Simulation summary

## In2O3 (C2/m), (110) surface, 12.7 Å film
PBEsol results
ionization energy: 6.02 eV
observed: In2O3 (Ia-3): ionisation energy 8.15 eV

## aluminum tantalum oxide AlTaO4, (001)-oriented slab, ca. 10 Å thick, outermost oxygen exchanged for tellurium
SCAN results
electron affinity (EA): 4.33 eV

## 3R-MoS2, two-dimensional structure, 5 monolayers
HSE06@PBE results
remark: doubtful
ionization energy: 5.46 eV
observed: MoS2 (2H monolayer, P63/mmc): ionisation energy 6.02 eV (monolayer, UPS)

## ordered Sn0.25Si0.75O2 (Pmmm), aluminum at the silicon position (site 1 of 3), 1 in every 9 substituted
PBEsol results
cell length a: 2.829 Å
b-axis length: 6.184 Å
unit-cell parameter c: 6.210 Å
average distance from the dopant site to its 6 nearest neighbors: 1.890 Å
ΔV/V (per-atom volumes): 1.154 %

## InGaSSe (R3m)
PBE0@PBE results
calculated band gap Eg: 1.93 eV

## rhombohedral NbNaO3 (R3c)
SevenNet-0 (machine-learned potential) results
V/N: 12.6 Å3/atom
observed: volume 11.93 Å³/atom (84 K, diffraction)

## Janus SnSSe (P3m1), sheet, 2 layers
HSEsol results
remark: doubtful
electron affinity (EA): 5.47 eV

## niobium molybdenum nitride NbMo3N4 (P-6m2), zirconium at the niobium position, 1 in every 4 substituted
PBEsol results
substitutional energy: -0.20 eV

## WMoSe4 (C2/m), sheet, 3 layers
rev-vdW-DF2 results
ionization energy: 5.11 eV

## Sb2Se2Te (R-3m), sheet, 3 layers
PBE+D3 results
ionization energy: 5.00 eV

## LiIn (Pm-3m), neutral In vacancy, 32-atom cell
PBEsol results
density of electronic states g(E) within roughly 0.4 eV on either side of the Fermi level: 0.327 states/eV per atom

## CuPt-ordered InGaAs2 (R3m), (11-20) surface, 6.2 Å film
PET-OMat-S (machine-learned potential) results
surface energy σ: 0.49 J m⁻²